Computed values

* cubic Ag2O (space group Pn-3m), +1.2% shear strain between [001] and [110]: DFT-PBEsol (remark: without LO-TO splitting) highest optical phonon frequency at Γ 564 cm^-1; vs observed: unstrained Ag2O (Pn-3m): highest zone-centre phonon = 540 cm⁻¹ (powder, 300 K, far-infrared absorption)
* tetragonal magnesium fluoride, -4.5% axial strain along [100] at fixed cross-section: DFT-PBEsol (remark: without LO-TO splitting) highest optical phonon frequency at Γ 542 cm^-1; vs observed: unstrained MgF2 (rutile, P42/mnm): highest zone-centre phonon = 511.2 cm⁻¹ (single crystal, 300 K, Raman spectroscopy)
* orthorhombic Ge2ScSb3Se8 (space group C222): MACE-MPA-0 (machine-learned potential) (remark: without LO-TO splitting) highest optical phonon frequency at Γ 181 cm^-1
* romarchite (tin monoxide): rev-vdW-DF2 (remark: without LO-TO splitting) highest optical phonon frequency at Γ 444 cm^-1
* TiTa (space group Cmmm), -1.6% uniaxial strain along [100]: EAM (force field) (remark: without LO-TO splitting) highest optical phonon frequency at Γ 245 cm^-1
* trigonal MgCd2CuO4 (space group P3m1): MACE-MPA-0 (machine-learned potential) (remark: without LO-TO splitting) highest optical phonon frequency at Γ 532 cm^-1
* tetragonal MnFeCoNi (space group P4mm): PET-OMat-S (machine-learned potential) (remark: without LO-TO splitting) highest optical phonon frequency at Γ 276 cm^-1
* orthorhombic FeCo3B2 (space group Fmm2): SevenNet-l3i5 (machine-learned potential) (remark: without LO-TO splitting) highest optical phonon frequency at Γ 491 cm^-1
* cubic lanthanum aluminate (space group Pm-3m), biaxially strained by +0.75% in the (001) plane: MACE-MPA-0+D3(BJ) (machine-learned potential) (remark: without LO-TO splitting) highest optical phonon frequency at Γ 664 cm^-1
* tetragonal Ga4P3As (space group P-4m2): GFN1-xTB (tight binding) (remark: without LO-TO splitting) highest optical phonon frequency at Γ 336 cm^-1
* tetragonal Gd2AsO2 (space group I4/mmm): MACE-MPA-0 (machine-learned potential) (remark: without LO-TO splitting) highest optical phonon frequency at Γ 524 cm^-1
* 3R-gallium selenide, biaxially strained by -1.2% in the (0001) plane: r2SCAN+D3(BJ) (remark: without LO-TO splitting) highest optical phonon frequency at Γ 319 cm^-1; vs observed: unstrained GaSe (γ, R3m): highest zone-centre phonon = 307.4 cm⁻¹ (single crystal, 298 K, A1 mode, Raman scattering)
* tetragonal MgZn2O3 (space group I-4m2), biaxially strained by -1.2% in the (001) plane: SevenNet-l3i5 (machine-learned potential) (remark: without LO-TO splitting) highest optical phonon frequency at Γ 578 cm^-1
* InAlPSb (space group Pmm2), -1.2% uniaxial strain along [001]: DFT-PBEsol (remark: without LO-TO splitting) highest optical phonon frequency at Γ 368 cm^-1
* B2 ScRu (space group Pm-3m), (001) plane strained biaxially by +1.5%, remaining dimensions unchanged: CHGNet 0.3.0 (machine-learned potential) (remark: without LO-TO splitting) highest optical phonon frequency at Γ 55 cm^-1
* hexagonal Hf3Si3N8 (space group P-6): PET-OMAD-S (machine-learned potential) (remark: without LO-TO splitting) highest optical phonon frequency at Γ 956 cm^-1